Nb5W3C8 [I4/mmm] | PET-OMat-S (machine-learned potential) | V/N: 11.1 Å³/atom
In2PAs [P-4m2], neutral In interstitial, 32-atom cell, from the pure elements | DFT-r2SCAN (remark: doubtful: it includes the strain energy of another functional's geometry) | E_form: 3.03 eV
Fe2CoMn [P4/mmm] | PET-OMat-S (machine-learned potential) | V/N: 11.3 Å³/atom
LaAgO2 [R-3m], Hf substituting for La, 1 in 7 | PET-OMat-S (machine-learned potential) | ΔE_sub: -0.35 eV
ordered NiSi0.25Ge0.75 [Pm], Vac_Ni^{0} defect (site 4 of 4), 32-atom simulation cell, with respect to the elemental phases | DFT-r2SCAN (remark: doubtful: it includes the strain energy of another functional's geometry) | E_form: 1.30 eV
ordered AlSe0.5S0.5 [R3m], sheet, 1 monolayer | DFT-PBEsol (remark: doubtful) | electron affinity: 4.04 eV
SiH [P-3m1], sheet, 1 monolayer | r2SCAN+D3(BJ) | ionization potential: 5.28 eV
WCu (110) [P4/mmm], d_slab = 11.2 Å | DFT-PBE | average nearest-neighbor distance ⟨d_NN⟩: 2.589 Å | vertical distance between the film's topmost and bottommost nuclei: 9.254 Å | minimum atomic pair distance r_min: 2.549 Å
In5GaSb6 [Cm] | PBEsol+D3(BJ) (remark: doubtful: it includes the strain energy of another functional's geometry) | ΔH_f: 0.01 eV/atom
CoFe (001) [Imma], d_slab = 8.1 Å | DFT-PBE | workfunction: 4.87 eV
3C-carborundum (110) [F-43m], d_slab = 10.8 Å, hydrogen termination | DFT (LDA) | ionization potential: 5.05 eV
Co [Fm-3m] | revPBE | electronic density of states near the Fermi level (within about 0.2 eV): 1.170 states/eV per atom | mean magnitude of the group velocity on the Fermi surface: 3.754 10⁵ m/s | spin polarisation in the vicinity of the Fermi level: -74.07 % | largest atomic spin magnetic moment: 1.765 μB; vs observed: Co (cubic close-packed (fcc), nanocrystalline, Fm-3m): ordered moment 1.8 μB (film, 21.6 nm, for Co, 300 K, SQUID magnetometry)
Zr3CN [R3c] | DFT-PBE | lattice parameter a: 5.707 Å | c: 15.95 Å | density ρ: 6.635 g/cm³ | average nearest-neighbor distance ⟨d_NN⟩: 2.284 Å | average distance between N and its 6 nearest neighbours: 2.306 Å
MoReS4 [P-1], Se_S defect (site 3 of 4), 1/16 substitution | DFT (LDA) (remark: doubtful: it includes the strain energy of another functional's geometry) | ΔE_sub: 0.73 eV
Ge2SiN4 [I-42d], Ga substituting for Ge, 1 in 8 | DFT-PBEsol | lattice parameter a: 6.755 Å | c: 6.615 Å | ⟨d⟩ from the doped site to its 4 NNs: 1.908 Å | lattice volume change on a per-atom basis: 0.775 %
MoSSe [Cm], sheet, 3-layer-thick film | HSE06@PBE (remark: doubtful) | electron affinity: 3.85 eV
A-type yttrium sesquioxide, Y_i^{0} defect, simulation box of 30 atoms | DFT-PBE (remark: doubtful) | M_tot per cell: 0.123 μB | largest atomic spin magnetic moment: 0.049 μB
CrTiCN (110) [P4/mmm], d_slab = 4.2 Å | DFT-PBE (remark: doubtful: it includes the strain energy of another functional's geometry) | specific surface energy: 1.26 J/m²
magnesium tin nitride (MgSnN2) [R3m] | DFT-PBEsol | lattice parameter a: 3.405 Å | c: 16.81 Å
spinel Sn3N4 [Fd-3m], neutral Sn vacancy (4-fold site), 28-atom cell | DFT-r2SCAN | mean outward NN displacement Δr around the defect: 0.144 Å | maximum change in position of a host atom: 0.144 Å
PbSnO2, sheet | PBE0@PBE (remark: doubtful) | electron affinity: 1.32 eV
TiIn3O6 [R3] | DFT (LDA) (remark: doubtful: it includes the strain energy of another functional's geometry) | ΔH_f: -2.23 eV/atom
YPaO4 [I4_1/amd], Li_i^{0} defect, simulation box of 24 atoms | r2SCAN+rVV10 | largest atomic spin magnetic moment: 0.273 μB
cobalt monoboride (CoB) [Pnma] | DFT (LDA) | N(E_F): 0.104 states/eV per atom
Fe3Ni2 [I4/mmm] | DFT-PBEsol | computed bandgap energy: 0.00 eV
magnesium silicon diphosphide (MgSiP2) [Pna2_1], (010) surface plane, d_slab = 12.1 Å | DFT-PBE | electron affinity: 3.93 eV
Ga2AlP3 [P3m1] | PET-OMat-S (machine-learned potential) | V/N: 20.9 Å³/atom
RuFe [Pm-3m] | DFT-PBE | electronic density of states near the Fermi level (within about 0.2 eV): 1.422 states/eV per atom | mean magnitude of the group velocity on the Fermi surface: 3.627 10⁵ m/s | spin polarisation in the vicinity of the Fermi level: -9.93 % | largest atomic spin magnetic moment: 2.498 μB
cobalt monosilicide (CoSi), (001) film, with a thickness of about 9 Å | DFT (LDA) | workfunction: 4.84 eV
Pb2Si3C5 (100) [C2], d_slab = 3.7 Å | HSE06@PBE | ionization potential: 4.40 eV
NaHg2SI [P4/mmm] | DFT-PBE (remark: doubtful) | electronic density of states near the Fermi level (within about 0.4 eV): 0.164 states/eV per atom
europium monotelluride (EuTe) [Fm-3m], (001) surface plane, d_slab = 15.9 Å | DFT-PBEsol (remark: doubtful) | electronic density of states near the Fermi level (within about 0.2 eV): 0.745 states/eV per atom | spin polarisation in the vicinity of the Fermi level: 84.11 %